First-principles data

compound	space group	case	functional	remark	result	experimental value
L12 Cu₃Pt	-	-	MACE-MPA-0 (machine-learned potential)	-	average volume per atom 13.0 Å3/atom	-
beta-NaN₃	-	initial structure: R3̄m	optPBE-vdW	-	average volume per atom 14.7 Å3/atom	-
orthorhombic Co₂C	Pnnm, no. 58	-	DFT-PBEsol	-	density 8.184 g cm⁻³; average nearest-neighbor distance 1.877 Å; cell length a 4.300 Å; length of lattice vector b 4.316 Å; unit-cell parameter c 2.840 Å; average Co-site bond length (3 nearest neighbors) 1.877 Å	density = 7.651 g/cm³ (X-ray), a = 4.447, b = 4.371, c = 2.897 Å (X-ray powder diffraction, on the paper's own axes)
monoclinic BaCaAu₂Ag₂	C2/m, no. 12	-	BEEF-vdW	-	electronic DOS in a window of about ±0.4 eV centered on the Fermi energy 0.362 states/eV per atom	-
tetragonal ordered In₀.₈Al₀.₂Sb	I4̄m2, no. 119	shear strain of +1.5% between the [110] and [001] directions	DFT-HSE06	-	computed bandgap energy 0.57 eV	-
Ir3Al5	P2/m	-	vdW-DF2	-	average volume per atom 17.7 Å3/atom	-
Fr2AsOCl4F	I4mm	-0.8% uniaxial strain along [001]	DFT-PBEsol	doubtful: the cell isn't fully relaxed	elastic strain energy 0.150 meV atom⁻¹; uniaxial stress (tension positive) -0.234 GPa	-
rhombohedral KRhSe₂	R3m, no. 160	+3% (0001) biaxial strain, out-of-plane dimension fixed	PET-OMAD-S (machine-learned potential)	without LO-TO splitting	ω_max(Γ) 222 cm^-1	-